{"compound": "zinc platinum oxide ZnPtO2", "space_group": "P4_2/mmc", "method": "r2SCAN", "cell volume per atom [Å³ per atom]": 12.4}
{"compound": "bismuth tantalum niobium oxide Bi4Ta6Nb12O13", "space_group": "P4/mmm", "method": "PBEsol", "cell volume per atom [Å³ per atom]": 15.4}
{"compound": "ZrYBaRb3Sb4", "space_group": "P1", "method": "r2SCAN", "cell volume per atom [Å³ per atom]": 43.9}
{"compound": "zinc titanium oxide Zn2TiO4", "space_group": "Imma", "experimental value": "Zn2TiO4 (P4322): volume = 10.81 Å³/atom (diffraction)", "method": "r²SCANh", "cell volume per atom [Å³ per atom]": 10.7}
{"compound": "nickel gallium arsenide Ni2GaAs", "space_group": "Pmmn", "method": "PBEsol", "cell volume per atom [Å³ per atom]": 13.7}
{"compound": "La4Se4I", "space_group": "I4/m", "method": "r2SCAN", "cell volume per atom [Å³ per atom]": 32.6}
{"compound": "HgCdIn4Se8", "space_group": "F-43m", "method": "r²SCAN+rVV10", "cell volume per atom [Å³ per atom]": 26.4}
{"compound": "AlHf6O9N3", "space_group": "R3", "method": "r2SCAN", "cell volume per atom [Å³ per atom]": 11.3}